scheelite-type CaMoO4: calculated and measured properties

### Volume
| source | value | notes |
|---|---|---|
| PBE0 | 13.08 Å³/atom | calculated |
| r2SCANh | 12.88 Å³/atom | calculated |
| LDA | 12.16 Å³/atom | calculated |
| MACE-MPA-0 (machine-learned potential) | 13.79 Å³/atom | calculated |
| SevenNet-l3i5 (machine-learned potential) | 13.6 Å³/atom | calculated |
| HSEsol | 12.6 Å³/atom | calculated |
| r2SCAN | 12.96 Å³/atom | calculated |
| PBEsol, at 300 K with vibrations, on the crystal relaxed again in that | 12.97 Å³/atom | calculated |
| r2SCAN, at 300 K with vibrations | 13.15 Å³/atom | calculated |
| PET-OMAD-S+D3(BJ) (machine-learned potential) | 12.41 Å³/atom | calculated |
| PBEsol+U | 12.71 Å³/atom | calculated |
| HSE06 | 13.11 Å³/atom | calculated |
| MS2 | 12.96 Å³/atom | calculated |
| PBEsol | 12.76 Å³/atom | calculated |
| measured | 12.98 Å³/atom | diffraction |
| measured | 12.99 Å³/atom | 298 K, diffraction |

### Lattice thermal conductivity at 300 K
| source | value | notes |
|---|---|---|
| Boltzmann equation in the hybrid HSE06, by the Boltzmann equation in HSE06 | 2.9 W/(m K) | calculated |
| PET-MAD-S 1.6 (machine-learned potential) | 3.345 W/(m K) | calculated |
| Boltzmann equation in PET-MAD, on a structure that the potential relaxed and DFT didn't, by the Boltzmann equation in a learned potential | 3.46 W/(m K) | calculated |
| Boltzmann equation in the hybrid HSE06 | 2.89 W/(m K) | calculated |
| PBEsol | 2.75 W/(m K) | calculated |
| r2SCAN | 3.417 W/(m K) | calculated |
| Boltzmann equation in r2SCAN | 3.49 W/(m K) | calculated |
| measured | 0.04 W/(cm K), or 4 W/(m K) | thermal conductivity, scheelite, single crystal |
| measured | 3.97 W/(m K) | thermal conductivity, 298 K |

### C12
| source | value | notes |
|---|---|---|
| PBE+U | 51.9 GPa | calculated |
| B3LYP | 51.3 GPa | calculated |
| PBE | 51.9 GPa | calculated |
| revPBE+D3 | 56.6 GPa | calculated |
| revPBE | 41 GPa | calculated |
| LDA | 81.2 GPa | calculated |
| optB88-vdW | 63.6 GPa | calculated |
| PBE+D3 | 59.7 GPa | calculated |
| revTPSS | 61.1 GPa | calculated |
| r2SCAN | 66.06 GPa | calculated |
| PBE0 | 57.4 GPa | calculated |
| HSE06 | 56.1 GPa | calculated |
| vdW-DF2 | 52.9 GPa | calculated |
| PBEsol | 65.41 GPa | calculated |
| measured | 64.8 GPa | single crystal, 293 K |
| measured | 66 GPa | tetragonal 4/m, single crystal |
| measured | 66.4 GPa | single crystal |

### Longitudinal speed of sound
| source | value | notes |
|---|---|---|
| r2SCAN | 5.735 km/s | calculated |
| PET-OMAD-S (machine-learned potential) | 5.434 km/s | calculated |
| PET-MAD-S 1.6 (machine-learned potential) | 5.659 km/s | calculated |
| vdW-DF-cx | 5.596 km/s | calculated |
| PBEsol | 5.498 km/s | calculated |
| PET-OMat-S (machine-learned potential) | 5.293 km/s | calculated |
| vdW-DF3-opt1 | 5.656 km/s | calculated |
| rVV10 | 5.719 km/s | calculated |
| measured | 5.601 km/s | tetragonal, single crystal, 298 K, Hill average of single-crystal constants, adiabatic, ultrasonic pulse |
| measured | 5.634 km/s | 293 K, Hill average from single-crystal elastic constants |

### Young's modulus
| source | value | notes |
|---|---|---|
| BLYP | 83 GPa | calculated |
| PBE | 87.8 GPa | calculated |
| B3LYP | 94.2 GPa | calculated |
| LDA | 101 GPa | calculated |
| r2SCAN | 105 GPa | calculated |
| r2SCAN0 | 111 GPa | calculated |
| BEEF-vdW | 86.4 GPa | calculated |
| HSE06 | 97.8 GPa | calculated |
| r2SCAN+D3 | 109 GPa | calculated |
| RPBE | 72.2 GPa | calculated |
| vdW-DF-cx | 98.8 GPa | calculated |
| r2SCAN+D4 | 109 GPa | calculated |
| PBEsol | 95.44 GPa | calculated |
| r2SCANh | 108 GPa | calculated |
| measured | 103 GPa | - |

### C13
| source | value | notes |
|---|---|---|
| LDA | 55.6 GPa | calculated |
| rev-vdW-DF2 | 48.5 GPa | calculated |
| PBE0 | 47.3 GPa | calculated |
| r2SCAN | 50 GPa | calculated |
| PBEsol | 49.21 GPa | calculated |
| BLYP | 45.7 GPa | calculated |
| PET-OMat-S (machine-learned potential) | 46.07 GPa | calculated |
| vdW-DF3-opt1 | 51.66 GPa | calculated |
| BEEF-vdW | 42.3 GPa | calculated |
| B3LYP | 47.7 GPa | calculated |
| vdW-DF2 | 48.7 GPa | calculated |
| HSE06 | 47.2 GPa | calculated |
| LAK | 55.3 GPa | calculated |
| PBE | 46 GPa | calculated |
| measured | 46.6 GPa | tetragonal, single crystal, 298 K |
| measured | 44.8 GPa | single crystal, 293 K |

### C66
| source | value | notes |
|---|---|---|
| revPBE+D3 | 42.7 GPa | calculated |
| r2SCANh | 47.6 GPa | calculated |
| r2SCAN | 46.1 GPa | calculated |
| AM05 | 38 GPa | calculated |
| optB86b-vdW | 43.6 GPa | calculated |
| HSE06 | 42.1 GPa | calculated |
| PBE | 36.9 GPa | calculated |
| optB88-vdW | 44.2 GPa | calculated |
| PBE0 | 42.6 GPa | calculated |
| r2SCAN+D3 | 48 GPa | calculated |
| PBE+D3 | 42.4 GPa | calculated |
| revPBE | 30.5 GPa | calculated |
| PBEsol | 40.5 GPa | calculated |
| LDA | 41.7 GPa | calculated |
| measured | 45.1 GPa | single crystal |
| measured | 46.07 GPa | single crystal |
| measured | 46.1 GPa | single crystal, 293 K |

### Band gap
| source | value | notes |
|---|---|---|
| r2SCAN | 3.80 eV | calculated |
| DSH | 6.17 eV | calculated |
| GW (G0W0@HSE06) | 5.87 eV | calculated |
| WC | 3.38 eV | calculated |
| evGW@r2SCAN | 6.29 eV | calculated |
| HSE06 | 4.88 eV | calculated |
| GW (G0W0@PBE) | 5.36 eV | calculated |
| rMS-RPBEl | 3.80 eV | calculated |
| mBJ | 4.29 eV | calculated |
| PBE | 3.38 eV | calculated |
| PBE0 | 5.84 eV | calculated |
| r2SCAN+U | 3.85 eV | calculated |
| LDA | 3.33 eV | calculated |
| GW (G0W0@r2SCAN) | 5.53 eV | calculated |
| measured | 4.76 eV | single crystal, optical absorption edge |
| measured | 4.5 eV | tetragonal scheelite, single crystal, optical absorption |

### Poisson's ratio
| source | value | notes |
|---|---|---|
| optB86b-vdW | 0.297 | calculated |
| rev-vdW-DF2 | 0.295 | calculated |
| SCAN | 0.306 | calculated |
| PBEsol | 0.306 | calculated |
| LDA | 0.323 | calculated |
| r2SCAN | 0.291 | calculated |
| MS2 | 0.296 | calculated |
| r2SCAN+D4 | 0.292 | calculated |
| HSE06 | 0.29 | calculated |
| PBE | 0.298 | calculated |
| PBE0 | 0.29 | calculated |
| PET-OMat-S (machine-learned potential) | 0.309 | calculated |
| AM05 | 0.299 | calculated |
| r2SCAN+D3 | 0.293 | calculated |
| measured | 0.29 | - |
| measured | 0.291 | 293 K, Hill average from single-crystal elastic constants |
| measured | 0.286 | tetragonal, single crystal, 298 K, Hill average of single-crystal constants, adiabatic, ultrasonic pulse |

### Lattice constant c
| source | value | notes |
|---|---|---|
| PBE | 11.57 Å | calculated |
| PBE+U | 11.57 Å | calculated |
| HSE06 | 11.46 Å | calculated |
| LAK | 11.46 Å | calculated |
| LDA | 11.07 Å | calculated |
| B3LYP | 11.59 Å | calculated |
| AM05 | 11.4 Å | calculated |
| r2SCAN0 | 11.33 Å | calculated |
| PBE+D3 | 11.43 Å | calculated |
| MS2 | 11.38 Å | calculated |
| RPBE | 11.85 Å | calculated |
| BLYP | 11.72 Å | calculated |
| r2SCAN+D3 | 11.32 Å | calculated |
| r2SCAN | 11.38 Å | calculated |
| measured | 11.449 Å | scheelite, tetragonal, powder XRD |
| measured | 11.43 Å | scheelite, 298 K, X-ray diffraction |
| measured | 11.427 Å | tetragonal scheelite, synchrotron powder XRD |